Q: What does HSE give for a neutral vanadium monovacancy in strontium aluminum vanadium oxide SrAlVO5 (space group C2/c) (calculated in a cell of 32 atoms)?
A: The calculated largest eigenvalue gap in the neighborhood of the Fermi level is 1.566 eV, the calculated gap between the highest occupied and lowest unoccupied levels is 1.366 eV, the net magnetic moment of the simulation cell (spin only) is 1 μ_B and the maximum site-projected spin moment is 0.442 μ_B.

Task: estimate the HSE result for Al5 As4 In1 P2 (space group P3m1).
Answer: calculated largest eigenvalue gap in the neighborhood of the Fermi level 1.353 eV and calculated gap between the highest occupied and lowest unoccupied levels 1.353 eV

Task: estimate the GGA-PBEsol result for Ba3 O8 P1 Ti3 (space group P1) (widely separated impurity pair).
Answer: calculated largest eigenvalue gap in the neighborhood of the Fermi level 0.851 eV and calculated gap between the highest occupied and lowest unoccupied levels 0.851 eV

Task: estimate the HISS result for As1 Bi1 Co1 O5 (space group P-1).
Answer: calculated largest eigenvalue gap in the neighborhood of the Fermi level 4.994 eV, calculated gap between the highest occupied and lowest unoccupied levels 4.994 eV and maximum site-projected spin moment 2.715 μ_B

Task: estimate the HSE result for a sulfur dopant on a bromine site (2-fold site) in indium cadmium bromide InCdBr3 (space group Pnma) (on 1 of 24 sublattice sites).
Answer: calculated largest eigenvalue gap in the neighborhood of the Fermi level 1.272 eV, calculated gap between the highest occupied and lowest unoccupied levels 1.272 eV, net magnetic moment of the simulation cell (spin only) 1 μ_B and maximum site-projected spin moment 0.260 μ_B

Q: What does DD-r2SCANH give for a gallium dopant on a zinc site (site 1 of 5) in Cd1 S1 Se5 Zn5 (space group P3m1) (on 1 of 15 sublattice sites)?
A: The calculated largest eigenvalue gap in the neighborhood of the Fermi level is 1.621 eV and the calculated gap between the highest occupied and lowest unoccupied levels is 0.000 eV.

Task: estimate the RS-DDH+SOC result for Zn2SiO4-V (space group Imma).
Answer: calculated largest eigenvalue gap in the neighborhood of the Fermi level 5.183 eV and calculated gap between the highest occupied and lowest unoccupied levels 5.183 eV
In the lab, Zn2SiO4 (willemite, R-3) shows a band gap of 5.4 eV.

Q: What does LDA give for cadmium metatitanate (space group Pmc21)?
A: The calculated largest eigenvalue gap in the neighborhood of the Fermi level is 2.331 eV and the calculated gap between the highest occupied and lowest unoccupied levels is 2.331 eV.
Measurements on CdTiO3 (phase not stated) find a band gap of 2.8 eV.

Q: What does vdW-DF-cx give for a neutral lithium self-interstitial in lithium silver bismuth chloride Li2AgBiCl6 (space group R3) (calculated in a cell of 30 atoms) (remark: doubtful)?
A: The calculated largest eigenvalue gap in the neighborhood of the Fermi level is 1.254 eV.

Task: estimate the HSE result for SnGeSi10 (space group Pmm2).
Answer: calculated largest eigenvalue gap in the neighborhood of the Fermi level 0.836 eV and calculated gap between the highest occupied and lowest unoccupied levels 0.836 eV

Q: What does HSE give for a phosphorus dopant on an oxygen site (site 3 of 7) in Ge1 La2 O9 Zr2 (space group C2/m) (on 1 of 18 sublattice sites)?
A: The calculated largest eigenvalue gap in the neighborhood of the Fermi level is 1.431 eV, the calculated gap between the highest occupied and lowest unoccupied levels is 1.431 eV, the net magnetic moment of the simulation cell (spin only) is 1 μ_B and the maximum site-projected spin moment is 0.413 μ_B.

Task: estimate the r²SCAN result for a phosphorus dopant on an oxygen site (4-fold site) in zinc metagermanate (space group Pnma) (on 1 of 24 sublattice sites).
Answer: calculated largest eigenvalue gap in the neighborhood of the Fermi level 0.903 eV and calculated gap between the highest occupied and lowest unoccupied levels 0.903 eV

Task: estimate the HISS result for a neutral O vacancy (next to 1 Mg and 1 Ta) in Ba3MgTaNbO9 (space group P3m1) (30-atom cell).
Answer: calculated largest eigenvalue gap in the neighborhood of the Fermi level 3.689 eV and calculated gap between the highest occupied and lowest unoccupied levels 0.686 eV

Q: What does PBEsol+U give for a silver dopant on a tantalum site in LiNbO3-type lithium metatantalate (on 1 of 14 sublattice sites)?
A: The calculated largest eigenvalue gap in the neighborhood of the Fermi level is 2.526 eV and the calculated gap between the highest occupied and lowest unoccupied levels is 1.076 eV.
In experiments on undoped LiTaO3 (R3c), the band gap is 4.7 eV.

Task: estimate the B1WC result for a chromium dopant on a tantalum site in ditantalum pentoxide (space group Pmmn) (12.5% Cr-doped).
Answer: calculated largest eigenvalue gap in the neighborhood of the Fermi level 2.304 eV, calculated gap between the highest occupied and lowest unoccupied levels 2.304 eV, net magnetic moment of the simulation cell (spin only) 1 μ_B and maximum site-projected spin moment 1.101 μ_B
In experiments on undoped Ta2O5 (phase not stated), the band gap is 4.0 eV (approximate).

Task: estimate the DD-RSH-CAM result for a rhenium dopant on a tin site in distrontium stannate (space group Cmce) (on 1 of 4 sublattice sites).
Answer: calculated largest eigenvalue gap in the neighborhood of the Fermi level 4.481 eV, calculated gap between the highest occupied and lowest unoccupied levels 4.481 eV, net magnetic moment of the simulation cell (spin only) 3 μ_B and maximum site-projected spin moment 2.651 μ_B
As measured, undoped Sr2SnO4 (Cmce) has an optical gap of 4.6 eV (roughly, at an unstated temperature, by optical absorption).

Task: estimate the HSE result for a germanium dopant on an antimony site (site 4 of 6) in a sheet of S1 Sb2 Se1 Te1 (on 1 of 18 sublattice sites) (remark: doubtful: the cells may differ in a second way, such as a distortion that only some of them made, so their differences needn't come from the stated change).
Answer: calculated largest eigenvalue gap in the neighborhood of the Fermi level 0.988 eV

Q: What does HSE give for a neutral selenium monovacancy (6-fold site) in barium calcium zinc selenide BaCaZnSe3 (space group Cmcm) (calculated in a cell of 36 atoms)?
A: The calculated largest eigenvalue gap in the neighborhood of the Fermi level is 2.318 eV and the calculated gap between the highest occupied and lowest unoccupied levels is 2.318 eV.

Q: What does DD-r2SCANH+SOC give for the barium bismuth tantalum oxide Ba2BiTaO6 (space group C2/m)?
A: The calculated largest eigenvalue gap in the neighborhood of the Fermi level is 3.500 eV and the calculated gap between the highest occupied and lowest unoccupied levels is 3.500 eV.
In experiments on Ba2BiTaO6 (R-3), the band gap is 3.2 eV (film, 40 nm, optical absorption).

Q: What does vdW-DF3-opt2 give for Pb4 S2 Se1 Te1 (space group Pmm2)?
A: The calculated largest eigenvalue gap in the neighborhood of the Fermi level is 0.234 eV and the calculated gap between the highest occupied and lowest unoccupied levels is 0.234 eV.

Q: What does HSE give for Ru substituting for V in Ni3V2O8 (space group Cmce) (1 in 4)?
A: The calculated largest eigenvalue gap in the neighborhood of the Fermi level is 1.544 eV, the calculated gap between the highest occupied and lowest unoccupied levels is 1.544 eV, the net magnetic moment of the simulation cell (spin only) is 11 μ_B and the maximum site-projected spin moment is 1.729 μ_B.
In the lab, undoped Ni3V2O8 (Kagome staircase, commensurate antiferromagnetic state, Cmce) shows a band gap of 2.35 eV (single crystal, 1.6 K, optical absorption).

Task: estimate the r²SCAN result for a neutral hydrogen interstitial in barium cobalt tantalum oxide BaCoTaO5 (space group C2/c) (calculated in a cell of 32 atoms) (remark: doubtful).
Answer: calculated largest eigenvalue gap in the neighborhood of the Fermi level 0.548 eV

Task: estimate the r²SCAN result for a sodium dopant on a silicon site (site 6 of 7) in 21R-carborundum (3.57% Na-doped).
Answer: calculated largest eigenvalue gap in the neighborhood of the Fermi level 0.795 eV and calculated gap between the highest occupied and lowest unoccupied levels 0.728 eV
Measurements on undoped SiC (21R, R3m) find a band gap of 2.86 eV (4.2 K, indirect, exciton gap (exciton binding energy not added)).

Q: What does HSE give for a beryllium dopant on a magnesium site in magnesium mercury zinc selenide Mg2HgZnSe4 (space group I-42m) (on 1 of 8 sublattice sites)?
A: The calculated largest eigenvalue gap in the neighborhood of the Fermi level is 2.130 eV and the calculated gap between the highest occupied and lowest unoccupied levels is 2.130 eV.